crystal	space group	observed	functional	remark	result
Mg2C2AsN3	C2	-	r2SCAN	-	high-frequency dielectric constant 3.85; lowest optical phonon frequency 1 1/cm; highest optical phonon frequency for q → 0 including the nonanalytic term 2392 1/cm; total bandwidth of hyperbolic dispersion 232 1/cm
CsHg2	Imma	-	r2SCAN	-	energy width of the hyperbolic regime 0.00 eV; CIELAB chroma 18; L* value 53; CIE a* 2; b* color value (+ yellow, − blue) -18; lowest principal plasma energy 2.49 eV
BaTeO3	R3m	-	a calculation of effective masses (r2SCAN on HSE06's structure, without spin-orbit coupling)	-	average effective mass of holes with the r²SCAN functional 0.32 m₀; electron density-of-states effective mass 0.80 m₀; lightest principal electron mass 0.48 m₀; electron effective mass in the heaviest direction 0.48 m₀; interband spacing to the next-higher band at the electron band edge 0.00 eV; valence-band DOS effective mass 0.30 m₀
KAgMgTe2	P3m1	-	r2SCAN+rVV10	-	net magnetic moment μ 0.00 μB/atom
Au5Ag	P4/mmm	-	r2SCAN	-	calculated density 17.29 g/cm³; signed distance to the hull of all other phases (positive above) 14 meV/atom; cohesion energy 3.36 eV atom⁻¹; total density of states (TDOS) at EF 0.27 per eV per atom
In3Pt4Pd2Y3	I4/mmm	-	r2SCAN	-	solar-weighted absorptance of a planar surface 28 %; plasmonic figure of merit −ε′/ε″ at 633 nm 1.75; R at 633 nm 75 %; light transmittance τv of a layer of thickness 10 nm under daylight illumination 58 %; reflectance contrast between polarisations at 633 nm 3 points; middle principal plasma frequency normalised by the highest 1
NbSe2Cl2	C2/m	NbSe2Cl2 (P-1): volume 23.68 Å³/atom (diffraction)	r2SCAN+D4	-	V/N 23.8 Å3/atom
AlGaSr	P63/mmc	-	r2SCAN	-	energy width of the hyperbolic regime 0.00 eV; CIELAB chroma 18; L* value 67; CIE a* 18; b* color value (+ yellow, − blue) -3; lowest principal plasma energy 2.43 eV
Sn2Zn2Ba	P4/nmm	-	r2SCAN+rVV10	-	ΔHf -0.49 eV atom⁻¹
IBr	Cmcm	-	G0W0 with spin-orbit coupling	-	calculated VBM–CBM gap 2.89 eV
Co2MoP3	P-6m2	-	r2SCAN	-	calculated density 6.73 g/cm³; signed distance to the hull of all other phases (positive above) 26 meV/atom; cohesion energy 4.76 eV atom⁻¹; total density of states (TDOS) at EF 0.37 per eV per atom
Pb7O7BBr3	C2/c	volume 21.17 Å³/atom (293 K, diffraction)	r2SCAN	-	V/N 21.8 Å3/atom
Ga2LaI5	P21/m	-	r2SCAN+rVV10	-	electron density-of-states effective mass 3.10 m₀; lightest principal electron mass 1.87 m₀; interband spacing to the next-higher band at the electron band edge 0.22 eV; valence-band DOS effective mass 1.61 m₀; effective hole mass mh* along the direction of smallest mass 0.31 m₀; energy separation to the next band at the valence band maximum 0.24 eV
AuRh2La2	Cmmm	-	r2SCAN	-	signed distance to the hull of all other phases (positive above) 8 meV/atom; total density of states (TDOS) at EF 0.55 per eV per atom
BaAg2GeS4	I-42m	-	r2SCAN+rVV10	-	maximum eigenvalue of the hole effective-mass tensor 0.89 m₀; energy separation to the next band at the valence band maximum 1.57 eV; minimum energy separation to the next conduction band for states near the CBM 1.89 eV; closest approach in energy of the top valence band to the next lower band around the VBM 1.40 eV; max(⟨me*⟩, ⟨mh*⟩) 0.56 m₀; contrast between electron and hole directions 1.2
SnPtPdLu	F-43m	-	r2SCAN	-	net magnetic moment μ 0.00 μB/atom
LaSBr	Pmn21	-	PBE	-	ΔHf -2.14 eV atom⁻¹
CsGeSbCl6	R3	-	G0W0 from r2SCAN (with r2SCAN's spin-orbit coupling added)	-	calculated minimum direct band gap (G0W0+SOC) 3.63 eV; calculated energy difference between the lowest direct and fundamental quasiparticle gaps (G₀W₀ including spin–orbit coupling) 0.01 eV
Y2CsS3	P-3m1	-	phonons alone in r2SCAN, at 300 K	-	r2SCAN electron mean free path at 300 K 4.8 nm
InScRb2O4	Pmma	-	HSE06	-	calculated VBM–CBM gap 4.34 eV
VNbO5	P4/n	-	r2SCAN	-	energy liberated by reaction with solid H2O 0.00 eV per molecule
SnLaTlCl6	P3	-	r2SCAN+rVV10	-	ΔHf -1.96 eV atom⁻¹
MgGaCl3	R3c	-	r2SCAN+rVV10	-	net magnetic moment μ 0.00 μB/atom
La3Ni2B2N3	I4/mmm	-	r2SCAN	-	ΔHf -1.15 eV atom⁻¹
WSn2ZnBa4O12	P4/mmm	-	HSE06	-	calculated VBM–CBM gap 2.80 eV
TaSbO4	C2/c	-	r2SCAN	-	ΔHf -2.42 eV atom⁻¹
PdPtTe2	R3m	-	r2SCAN+rVV10	-	net magnetic moment μ 0.00 μB/atom
RhPb2F7	P21/c	-	r2SCAN, of the electrons alone, at long wavelengths	-	n 1.843; birefringence δ 0.027
TcMgSb	P4/nmm	-	a learned potential, quasi-harmonic to first order, on a structure that the potential relaxed and DFT didn't	-	MLIP-predicted CLTE at T = 300 K, averaged over the three axes 8.3 10⁻⁶/K; Grüneisen γ (300 K, ML potential) 1.21; αV KT (300 K, ML potential) 2.36 MPa/K; αa(300 K) from a machine-learned interatomic potential 2.5 10⁻⁶/K; linear thermal expansion coefficient along the b axis at 300 K from a machine-learned potential 2.5 10⁻⁶/K; thermal expansion coefficient along the c axis at 300 K from a machine-learned potential 19.9 10⁻⁶/K
AlPt2Mg	P4/mmm	-	r2SCAN	-	solar-weighted absorptance of a planar surface 36 %; plasmonic figure of merit −ε′/ε″ at 250 nm 0.02; R at 250 nm 34 %; light transmittance τv of a layer of thickness 10 nm under daylight illumination 29 %; reflectance contrast between polarisations at 250 nm 7 points; middle principal plasma frequency normalised by the highest 0.84
ScAlO3	R3c	-	r2SCAN	without LO-TO splitting	ω_max(Γ) 719 1/cm
hexagonal LiZnSb	P63mc	-	r2SCAN+rVV10	-	ΔHf -0.44 eV atom⁻¹